Computed values

Ge3Si5 (#8)
functional: Tersoff (force field)
average volume per atom: 21 A^3/atom

AuCu2In (#216)
functional: SevenNet-l3i5 (machine-learned potential)
average volume per atom: 16 A^3/atom

Cs2CdSnBr5Cl (#38), under an applied pressure of 4 GPa
functional: GGA-PBEsol
average volume per atom: 31 A^3/atom

Al2PSb (#160), under an applied pressure of 6 GPa
functional: r²SCAN
average volume per atom: 23 A^3/atom

CuPt-ordered GaAlAs2 (#160), under an applied pressure of 1 GPa
functional: GFN1-xTB (tight binding)
average volume per atom: 22 A^3/atom

Hf2Ti3C5 (R-3m)
functional: PET-MAD-S 1.6 (machine-learned potential)
average volume per atom: 11 A^3/atom

MnCoPt6 (#99), [100] axis strained uniaxially by +1%
functional: GGA-PBEsol
average volume per atom: 14 A^3/atom

Ga4P2AsSb (R3m)
functional: GFN1-xTB (tight binding)
average volume per atom: 24 A^3/atom

Sn3S2Se (#139)
functional: PET-OMat-S (machine-learned potential)
average volume per atom: 26 A^3/atom

TiV2NbSi8 (Pmm2), +2% biaxial strain in the (001) plane
functional: GGA-PBE
average volume per atom: 14 A^3/atom

Ti5NbN6 (#164)
functional: SevenNet-0 (machine-learned potential)
average volume per atom: 10 A^3/atom

TiGeSiN4 (#8)
functional: optB88-vdW
average volume per atom: 10 A^3/atom

B2 ScRu (Pm-3m), +1.5% uniaxial strain along [110]
functional: GGA-PBE
average volume per atom: 17 A^3/atom
experimental value: unstrained ScRu (Pm-3m): volume 16.43 Å³/atom (diffraction)

InAlN2 (R3m), at 1.5 GPa
functional: revPBE
average volume per atom: 13 A^3/atom

Ti2MoN3 (#164)
functional: GGA-PBEsol
average volume per atom: 9 A^3/atom

MnCoBi (Pnma)
functional: GGA-PBEsol
average volume per atom: 17 A^3/atom

lead(II) bromide (#64), under biaxial strain of +1% in the (001) plane
functional: rev-vdW-DF2
average volume per atom: 37 A^3/atom
experimental value: unstrained PbBr2 (Pnma): volume 30.32 Å³/atom (diffraction)

TaNbGa6 (P4/mmm), +3% biaxial strain in the (001) plane
functional: PET-OMat-S (machine-learned potential)
average volume per atom: 17 A^3/atom

InGa3Al2P6 (#115), under biaxial strain of -2% in the (110) plane
functional: GGA-PBEsol
average volume per atom: 21 A^3/atom

L12 TiZn3 (Pm-3m)
functional: r²SCAN
average volume per atom: 15 A^3/atom
experimental value: volume 15.20 Å³/atom (diffraction)

LaTaP2Cl2 (R-3m), at 2 GPa
functional: GGA-PBEsol
average volume per atom: 21 A^3/atom

In2Al4As4BiP (P3m1)
functional: r²SCAN
average volume per atom: 26 A^3/atom

HgBe2SeTe2 (Imm2)
functional: GGA-PBEsol
average volume per atom: 24 A^3/atom

InAlPAs (#160), under biaxial strain of +2% in the (10-10) plane
functional: GGA-PBEsol
average volume per atom: 25 A^3/atom

Sc3InGa2N6 (#8), under biaxial strain of -1.5% in the (001) plane
functional: GGA-PBEsol
average volume per atom: 11 A^3/atom

Bi2PtSnO6 (R-3)
functional: GGA-PBE
remark: doubtful: it relaxed to a cell whose proportions differ from the given one's by over 8%
average volume per atom: 17 A^3/atom

Bi2GaInS6 (#187), [0001] axis strained uniaxially by -1.5%
functional: SevenNet-0 (machine-learned potential)
average volume per atom: 25 A^3/atom

LiPd2Sn (#225)
functional: optB88-vdW
average volume per atom: 16 A^3/atom
experimental value: volume 15.36 Å³/atom (diffraction)

Pt3NiSiGe3 (Pm)
functional: PET-OMat-S (machine-learned potential)
average volume per atom: 16 A^3/atom

elpasolite CLYC
functional: DFT-LDA
average volume per atom: 26 A^3/atom
experimental value: volume 28.82 Å³/atom (diffraction)

wurtzite gallium phosphide (#186), under an applied pressure of 1.5 GPa
functional: r2SCAN+rVV10
average volume per atom: 20 A^3/atom
experimental value: GaP (F-43m) at ambient pressure: volume 20.24 Å³/atom (diffraction)

Co4HfZrSi4 (Cmmm), at 2.5 GPa
functional: PET-OMat-S (machine-learned potential)
average volume per atom: 13 A^3/atom